Calculated properties

Q: What does r2SCAN+rVV10 give for Sb2SeSI2 (Pmc21) (remark: doubtful: it includes the strain energy of another functional's geometry)?
A: The mixing enthalpy with respect to Pnma SbSeI and Pnma SbSI is 4.085 meV/atom.

Task: estimate the optB88-vdW result for a 2D sheet of BiSbSeTe2 (#160) (1 layer).
Answer: cleavage energy E_cl 0.36 J/m²

Task: estimate the DFT-PBEsol result for the (11-20) surface of BeGePAs (#160) (9.4 Å film).
Answer: E_surf 0.90 J/m²

Measurements on Ba2ZnN2 (I4/mmm) find a volume of 22.51 Å³/atom (diffraction).
Task: estimate the DFT (LDA) result for Ba2ZnN2 (I4/mmm).
Answer: volume per atom 21.1 Å^3/atom

Q: What does r2SCAN+D3(BJ) give for a 2D sheet of α-HgI2 (2 layers)?
A: The conduction band minimum below the vacuum level is 4.46 eV.

Q: What does Stillinger-Weber (force field) give for Zn2Cd4Te5S (#1)?
A: The transverse wave speed c_T in a polycrystalline solid is 1.979 km s⁻¹ and the elastic Debye temperature θ_D is 211.4 K.

Task: estimate the rSCAN result for the (100) surface of NbAs (#109) (8.6 Å film) (remark: doubtful: it includes the strain energy of another functional's geometry).
Answer: E_surf 2.44 J/m²

Task: estimate the DFT-r2SCAN result for Na4KCs3Se4 (#215) (remark: doubtful: the cell and its end members may not have kept one structure).
Answer: mixing enthalpy with respect to F-43m KNaSe and F-43m CsNaSe 6.283 meV/atom

Task: estimate the PBE+D3(BJ) result for WMo3S6Se2 (P3m1).
Answer: lattice parameter along the a axis 3.181 angstrom and lattice constant c 24.48 angstrom

Task: estimate the PBE+D3(BJ) result for a neutral vacancy in trigonal Se (27-atom cell, from the pure elements) (remark: doubtful: it relaxed to a cell whose proportions differ from the given one's by over 8%).
Answer: formation energy 1.41 eV

Q: What does DFT-PBEsol give for a neutral Ti vacancy defect in TiSiN2O (#9) (40-atom cell)?
A: The average outward relaxation of the first-neighbor shell around the defect is 0.224 angstrom and the maximum host-atom displacement is 0.788 angstrom.

Q: What does PET-OMat-S (machine-learned potential) give for TiNbRu2 (Fm-3m)?
A: The E_form is -0.45 eV/atom.

Task: estimate the DFT (LDA) result for Ni at the Zn position (site 1 of 3) in Zn5Mg3O8 (#38) (10% Ni).
Answer: theoretical largest energy gap near the Fermi level 0.477 eV and theoretical HOMO-LUMO gap 0.000 eV

Task: estimate the DFT-PBE result for the (100) surface of Li2NaRbO2 (#31) (3.4 Å film).
Answer: conduction band minimum below the vacuum level 1.33 eV

Q: What does DFT-r2SCAN give for a neutral Cl vacancy defect in a sheet of AlCl3 (32-atom cell)?
A: The total spin moment m_s of the cell is 1 μ_B and the largest on-site spin moment is 0.092 μ_B.

Task: estimate the DFT-PBEsol result for TiGeSi2C2Sn2 (#156).
Answer: net magnetization 0.29 Bohr magnetons per atom